Simulation summary

formula & symmetry & system & method & remark & volume [Å^3/atom] & observed \\
\hline
LiScInAl & Pmmm & - & SCAN+rVV10 & - & 19.2 & - \\
Co2AlSi & Fm-3m & spins ferromagnetic & HSEsol & - & 10.5 & - \\
TiNbSb & I4/mmm & - & MS0 & - & 19.3 & - \\
CuCl2 & P2_1/c & - & r2SCAN+rVV10 & - & 20.5 & CuCl2 (C2/m): volume 21.92 Å³/atom (diffraction) \\
mu-Mo6Co7 & - & - & DFT-r2SCAN & - & 12.8 & volume 12.90 Å³/atom (diffraction) \\
PbNb6S16 & Amm2 & - & DFT-r2SCAN & - & 23.1 & - \\
Pt3Ag2Cu2 & C2/m & - & PET-OMat-S (machine-learned potential) & - & 15.2 & - \\
ZnSn4Se5 & R-3m & - & DFT-r2SCAN & - & 25.5 & - \\
Ta2In & I4/mmm & - & DFT-r2SCAN & - & 19.1 & - \\
Sr2NbN3 & C2/c & - & DFT-r2SCAN & - & 17.7 & - \\
Ru2Co7Ni & P3m1 & at 20 GPa & SevenNet-l3i5 (machine-learned potential) & - & 10.8 & - \\
CoAuAl & F-43m & - & PET-OMat-S (machine-learned potential) & not the ground state & 17.3 & - \\
Bi2S2Se & R3m & - & HSE06+D3(BJ) & - & 25.5 & - \\
Al8P5Bi3 & Amm2 & - & DFT-PBEsol & - & 24.1 & - \\
NbPd2 & Immm & - & SevenNet-l3i5 (machine-learned potential) & - & 16.1 & - \\
WCd12 & Im-3 & - & MACE-MPA-0 (machine-learned potential) & - & 22.2 & - \\